PET-MAD-S 1.6 (machine-learned potential) gives Pb2CGe [P3m1] a modulus of rigidity (Hill average) of 23.28 GPa, an E_VRH of 61.21 GPa, a single-crystal elastic constant C11 of 82.95 GPa, a single-crystal elastic constant C12 of 39.68 GPa, a single-crystal elastic constant C13 of 37.21 GPa and a single-crystal elastic constant C33 of 102.5 GPa.
PET-MAD-S 1.6 (machine-learned potential) predicts that KPb2PCl2 [P-6m2] has a modulus of rigidity (Hill average) of 14.12 GPa, an E_VRH of 37.01 GPa, a single-crystal elastic constant C11 of 46.27 GPa, a single-crystal elastic constant C12 of 26.10 GPa, a single-crystal elastic constant C13 of 22.10 GPa and a single-crystal elastic constant C33 of 61.31 GPa.
GFN1-xTB (tight binding) predicts that InGaP2 [P3m1] has a modulus of rigidity (Hill average) of 32.82 GPa, an E_VRH of 85.34 GPa, a single-crystal elastic constant C11 of 115.5 GPa, a single-crystal elastic constant C12 of 49.35 GPa, a single-crystal elastic constant C13 of 41.04 GPa and a single-crystal elastic constant C33 of 148.1 GPa.
PET-OMat-S (machine-learned potential) gives Mg3Fe3As4 [P-43m] (remark: not the ground state) a modulus of rigidity (Hill average) of 26.88 GPa, an E_VRH of 70.17 GPa, a single-crystal elastic constant C11 of 96.42 GPa, a single-crystal elastic constant C12 of 42.57 GPa, a single-crystal elastic constant C13 of 41.11 GPa and a single-crystal elastic constant C33 of 98.38 GPa.
PET-OMat-S (machine-learned potential) gives Cr2Cu2C [P4/mmm] (remark: not the ground state) a modulus of rigidity (Hill average) of 83.80 GPa, an E_VRH of 209.7 GPa, a single-crystal elastic constant C11 of 291.5 GPa, a single-crystal elastic constant C12 of 66.34 GPa, a single-crystal elastic constant C13 of 47.22 GPa and a single-crystal elastic constant C33 of 363.4 GPa.
PET-OMat-S (machine-learned potential) gives HfWO4 [P4/mmm] a modulus of rigidity (Hill average) of 133.4 GPa, an E_VRH of 339.9 GPa, a Poisson's ratio (Voigt–Reuss–Hill average) of 0.274, a longitudinal wave velocity of the polycrystalline aggregate of 6.270 km s⁻¹, a speed of sound (shear waves, polycrystal) of 3.501 km s⁻¹ and a θ_D^el of 524.3 K.
SevenNet-0 (machine-learned potential) predicts that Ba2AlTaO6 [P4/mmm] has a modulus of rigidity (Hill average) of 96.47 GPa, an E_VRH of 238.0 GPa, a Poisson's ratio (Voigt–Reuss–Hill average) of 0.234, a longitudinal wave velocity of the polycrystalline aggregate of 6.182 km s⁻¹, a speed of sound (shear waves, polycrystal) of 3.644 km s⁻¹ and a θ_D^el of 508.4 K.
DFT (PBE) gives KLiPbN2 [P-4m2] a modulus of rigidity (Hill average) of 18.15 GPa, an E_VRH of 47.55 GPa, a single-crystal elastic constant C11 of 90.28 GPa, a single-crystal elastic constant C12 of 28.73 GPa, a single-crystal elastic constant C13 of 18.56 GPa and a single-crystal elastic constant C33 of 68.14 GPa.
MACE-MPA-0 (machine-learned potential) gives TaW5Mo2 [Pm] a modulus of rigidity (Hill average) of 133.8 GPa, an E_VRH of 355.3 GPa, a Poisson's ratio (Voigt–Reuss–Hill average) of 0.328, a longitudinal wave velocity of the polycrystalline aggregate of 5.617 km s⁻¹, a speed of sound (shear waves, polycrystal) of 2.845 km s⁻¹ and a θ_D^el of 375.1 K.
DFT (PBE) gives K2ClBr [P4/mmm] (with the lattice vectors of Tl2ClBr) a modulus of rigidity (Hill average) of 6.05 GPa, an E_VRH of 16.01 GPa, a single-crystal elastic constant C11 of 40.33 GPa, a single-crystal elastic constant C12 of 2.27 GPa and a single-crystal elastic constant C13 of 2.55 GPa.
SevenNet-0 (machine-learned potential) gives cubic GeTe a modulus of rigidity (Hill average) of 35.97 GPa, an E_VRH of 89.78 GPa, a single-crystal elastic constant C11 of 169.4 GPa, a single-crystal elastic constant C12 of 4.29 GPa, a single-crystal elastic constant C44 of 19.04 GPa and a Poisson's ratio (Voigt–Reuss–Hill average) of 0.248. Experiment gives GeTe (R3m) a shear modulus of 20 GPa (resonant ultrasound spectroscopy at room temperature), a Young's modulus of 50.9 GPa (resonant ultrasound spectroscopy at room temperature) and a Poisson's ratio of 0.27 (resonant ultrasound spectroscopy at room temperature).
Stillinger-Weber (force field) gives Hg3S2Se [Cm] a modulus of rigidity (Hill average) of 22.23 GPa, an E_VRH of 59.60 GPa, a Poisson's ratio (Voigt–Reuss–Hill average) of 0.341, a longitudinal wave velocity of the polycrystalline aggregate of 3.411 km s⁻¹, a speed of sound (shear waves, polycrystal) of 1.677 km s⁻¹ and a θ_D^el of 189.0 K.
MACE-MPA-0 (machine-learned potential) predicts that Al3P2As [P3m1] has a modulus of rigidity (Hill average) of 41.08 GPa, an E_VRH of 107.4 GPa, a single-crystal elastic constant C11 of 157.2 GPa, a single-crystal elastic constant C12 of 64.91 GPa, a single-crystal elastic constant C13 of 55.10 GPa and a single-crystal elastic constant C33 of 169.0 GPa.
MACE-MPA-0 (machine-learned potential) gives PtFe5 [Cmmm] a modulus of rigidity (Hill average) of 74.15 GPa and an E_VRH of 197.7 GPa.
PET-OMat-S (machine-learned potential) predicts that Ca2CrNiO6 [P4/mmm] has a modulus of rigidity (Hill average) of 65.30 GPa, an E_VRH of 167.5 GPa, a single-crystal elastic constant C11 of 239.1 GPa, a single-crystal elastic constant C12 of 64.51 GPa, a single-crystal elastic constant C13 of 86.16 GPa and a single-crystal elastic constant C33 of 202.7 GPa.
PET-OMAD-S (machine-learned potential) predicts that GaAl2As2P [P3m1] has a modulus of rigidity (Hill average) of 38.14 GPa, an E_VRH of 97.02 GPa, a single-crystal elastic constant C11 of 130.3 GPa, a single-crystal elastic constant C12 of 46.30 GPa, a single-crystal elastic constant C13 of 36.94 GPa and a single-crystal elastic constant C33 of 137.2 GPa.
PET-OMat-S (machine-learned potential) predicts that BiCuCoSn [P3m1] has a modulus of rigidity (Hill average) of 34.92 GPa, an E_VRH of 91.63 GPa, a single-crystal elastic constant C11 of 122.8 GPa, a single-crystal elastic constant C12 of 69.67 GPa, a single-crystal elastic constant C13 of 53.95 GPa and a single-crystal elastic constant C33 of 130.3 GPa.
GFN1-xTB (tight binding) predicts that InGa2ScN4 [P-42m] has a modulus of rigidity (Hill average) of 33.38 GPa, an E_VRH of 88.88 GPa, a single-crystal elastic constant C11 of 132.8 GPa, a single-crystal elastic constant C12 of 80.56 GPa, a single-crystal elastic constant C13 of 62.31 GPa and a single-crystal elastic constant C33 of 119.2 GPa.
PBE+D3(BJ) predicts that HfTiSSe3 [P3m1] has a modulus of rigidity (Hill average) of 28.06 GPa, an E_VRH of 67.63 GPa, a single-crystal elastic constant C11 of 115.8 GPa, a single-crystal elastic constant C12 of 22.33 GPa, a single-crystal elastic constant C13 of 12.31 GPa and a single-crystal elastic constant C33 of 49.43 GPa.
PET-MAD-S 1.6 (machine-learned potential) gives In5NP2As2 [R3m] a modulus of rigidity (Hill average) of 29.17 GPa, an E_VRH of 76.48 GPa, a single-crystal elastic constant C11 of 108.0 GPa, a single-crystal elastic constant C12 of 48.23 GPa, a single-crystal elastic constant C13 of 39.73 GPa and a single-crystal elastic constant C33 of 136.7 GPa.
MACE-MPA-0 (machine-learned potential) predicts that Hf3Si3N8 [P-6] has a modulus of rigidity (Hill average) of 18.59 GPa, an E_VRH of 53.40 GPa, a single-crystal elastic constant C11 of 166.2 GPa, a single-crystal elastic constant C12 of 156.0 GPa, a single-crystal elastic constant C13 of 91.55 GPa and a single-crystal elastic constant C33 of 251.4 GPa.
MACE-MPA-0 (machine-learned potential) predicts that Ba2ZrSnO6 [Fm-3m] has a modulus of rigidity (Hill average) of 83.54 GPa, an E_VRH of 209.2 GPa, a single-crystal elastic constant C11 of 259.7 GPa, a single-crystal elastic constant C12 of 81.24 GPa, a single-crystal elastic constant C44 of 79.96 GPa and a Poisson's ratio (Voigt–Reuss–Hill average) of 0.252.
DFT (r2SCAN) predicts that SrSnO3 [Pm-3m] (with the lattice vectors of SrTiO3) has a modulus of rigidity (Hill average) of 135.0 GPa, an E_VRH of 348.2 GPa, a single-crystal elastic constant C11 of 526.1 GPa, a single-crystal elastic constant C12 of 150.5 GPa and a single-crystal elastic constant C44 of 108.0 GPa.
PET-OMat-S (machine-learned potential) predicts that Mn2NiAuSb2 [R3m] has a modulus of rigidity (Hill average) of 28.60 GPa, an E_VRH of 77.49 GPa, a single-crystal elastic constant C11 of 124.9 GPa, a single-crystal elastic constant C12 of 69.20 GPa, a single-crystal elastic constant C13 of 67.45 GPa and a single-crystal elastic constant C33 of 141.9 GPa.